According to PBEsol, GaInN4Sc2 in R-3m has a computed band gap of 1.65 eV.
According to r²SCAN, Sr2AlNbO6 in Fm-3m (+1% biaxial strain in the (001) plane) has a computed band gap of 3.38 eV.
At the GW (G₀W₀@r2SCAN) level, scheelite O4ScV ((001) biaxial strain, ε = +0.75%) shows a computed band gap of 4.06 eV. In the lab, unstrained O4ScV (I41/amd) shows an optical gap of 3.49 eV (77 K, lowest band of the luminescence excitation spectrum).
At the r2SCAN0 level, Ag3NbSeTe3 in R3m shows a computed band gap of 1.30 eV.
At the HSE06 level, O2RbSc in R-3m shows a computed band gap of 2.19 eV.
According to r²SCAN, CNi2 in P-62m has a computed band gap of 0.00 eV.
At the r²SCAN level, PbSiO3 in Pm-3m (-4.5% biaxial strain in the (001) plane) shows a computed band gap of 2.06 eV.
According to r²SCAN, Sc4Sb3Se in Pm-3m has a computed band gap of 0.00 eV.